Calculated properties

Formula & Space group & System & Method & Remark & Result & lab value \\
\hline
CoV$_{15}$ & Cmmm & - & SOGGA & - & density of states within about 0.4 eV of the Fermi level 1.452 states/eV per atom & - \\
GaPd$_4$SnZn$_2$ & P4/mmm & neutral zinc vacancy (14-fold site), 32-atom cell, from the pure elements & r2SCAN & - & defect formation energy 0.57 eV & - \\
Y2Pt4InGa & P-3m1 & (10-10) surface, 11.5 Å film & HISS+SOC & - & work function 3.75 eV & - \\
Nb2Ni & I4/mcm & Mo substituting for Nb, 1 in 16 & AM05 & - & density of states within about 0.4 eV of the Fermi level 1.078 states/eV per atom & - \\
Al$_5$Co$_2$Rh$_2$Ru & Cm & cadmium at the aluminum position (next to 6 Al, 3 Co, 4 Rh and 1 Ru), 1 in 15 & rVV10 & - & density of states within about 0.4 eV of the Fermi level 0.296 states/eV per atom & - \\
MoNb$_2$S$_8$Zr & Imm2 & neutral hydrogen interstitial, 24-atom cell & MS-B86bl & - & density of states within about 0.4 eV of the Fermi level 0.507 states/eV per atom; spin polarisation near the Fermi level -1.05 % & - \\
Br$_2$Cl$_4$PdTl$_2$ & I4/mmm & (100) surface, 6.9 Å film & r2SCAN & - & surface energy 0.11 J/m2 & - \\
φ-AgIn$_2$ & - & tungsten at the silver position, 1 in 8 & PET-OMat-S (machine-learned potential) & - & substitution energy 2.07 eV & - \\
ordered SrSe$_{0.8}$Te$_{0.2}$ & I4/m & (001) surface, 9.4 Å film & HSE06 & - & computed band gap 3.07 eV & - \\
AlSb$_2$Y$_6$ & P$\bar{6}$2m & (10$\bar{1}$0) surface, 14.1 Å film & HSE06 & - & computed band gap 0.00 eV & - \\
Zr2Nb2C3 & R-3m & - & LDA & - & computed band gap 0.00 eV & - \\
Sr2Rh5Zn5 & Pmmm & neutral Rh vacancy (next to 3 Rh and 5 Zn), 24-atom cell, from the pure elements & r2SCAN & - & defect formation energy 1.39 eV & - \\
Hf$_2$Se$_3$TaTe$_3$ & Cm & - & r²SCAN+D3(BJ) & - & mean spacing of the layers 6.616 Å & - \\
Al$_3$As$_2$GaP$_2$ & P3m1 & (11$\bar{2}$0) surface, 9.8 Å film & HSE06 & - & mean distance to the nearest neighbour 2.372 Å; distance between the film's outermost nuclei 8.443 Å; shortest distance between two atoms 2.290 Å & - \\
ordered Ge$_{0.2}$Si$_{0.8}$O$_2$ & Cm & nitrogen at the oxygen position (site 3 of 7), 1 in 20 & r²SCAN+D3(BJ) & doubtful & computed widest gap near the Fermi level 3.280 eV & - \\
C$_3$MoTi$_2$ & Pnma & (001) surface, 13.7 Å film & PBEsol & - & surface energy 3.49 J/m2 & - \\
KO$_6$RuTe & P312 & (11$\bar{2}$0) surface, 7.8 Å film & HSE06 & not the ground state & net moment 0.19 μB/atom & - \\
LaNiP$_2$V & I$\bar{4}$m2 & strontium at the lanthanum position, 1 in 5 & r2SCAN & - & substitution energy 0.67 eV & - \\
Ba4Li3AgHf2S10 & P1 & - & PET-OMat-S+D3(BJ) (machine-learned potential) & - & energy of formation -1.77 eV/atom & - \\
infinite-layer SrCuO2 & P4/mmm & Au substituting for Cu, 1 in 8 & r2SCAN & - & density of states within about 0.4 eV of the Fermi level 0.171 states/eV per atom & - \\
AlGa$_3$Li$_2$Sc$_4$ & Amm2 & - & r2SCAN & - & volume 19.5 Å³/atom & - \\
CaZrP & P4/nmm & (001) surface, 7.7 Å film & rVV10 & doubtful & work function 2.41 eV & - \\
ordered Cd$_{0.8}$Zn$_{0.2}$S & Imm2 & (100) surface, 8.1 Å film & PET-OMAD-S (machine-learned potential) & - & surface energy 0.41 J/m2 & - \\
Ni$_8$PdPt$_6$ & C2/m & neutral antisite nickel on the platinum sublattice (site 1 of 2), 30-atom cell, from the pure elements & HSE06 & doubtful: it includes the strain energy of another functional's geometry & defect formation energy -0.27 eV & - \\
CoGeZr & P4/nmm & - & PBEsol & without LO-TO splitting & top optical phonon 296 cm-1 & - \\
Ag5Al & P4/mmm & neutral Ag vacancy (site 2 of 3), 24-atom cell, Ag-rich & r2SCAN & - & defect formation energy 0.79 eV & - \\
YMn6Ge6 & P6/mmm & As substituting for Ge (site 2 of 3), 16.7% As & AM05 & - & density of states within about 0.4 eV of the Fermi level 0.610 states/eV per atom; spin polarisation near the Fermi level 2.06 %; net spin moment of the cell 11.06 μB; largest spin moment on one atom 1.890 μB & - \\
AsBr6Fr2Na & No. 225 & P dopant on an As site, 1 of 4 replaced & HSE06 & doubtful: it includes the strain energy of another functional's geometry & substitution energy 1.01 eV & - \\
AlCo$_2$Ta & Fm$\bar{3}$m & - & HSE06 & - & density of states within about 0.4 eV of the Fermi level 0.186 states/eV per atom; largest spin moment on one atom 1.374 μB & ordered moment 0.75 μB (for Co) \\
Ga$_3$InP$_2$Sb$_2$ & P$\bar{4}$m2 & - & HSE06 & - & lattice constant a 4.174 Å; lattice constant c 11.83 Å; density 5.071 g/cm³; mean distance to the nearest neighbour 2.522 Å; mean distance from P to its 4 nearest neighbours 2.503 Å & - \\
CuGa$_5$Te$_8$ & C2 & neutral gallium vacancy (site 1 of 4), 42-atom cell, from the pure elements & HSE06 & doubtful: it includes the strain energy of another functional's geometry & defect formation energy 3.10 eV & - \\
NaPd$_3$Si$_2$ & Imm2 & neutral silicon vacancy (site 1 of 2), 36-atom cell & PBEsol & - & density of states within about 0.4 eV of the Fermi level 0.285 states/eV per atom & - \\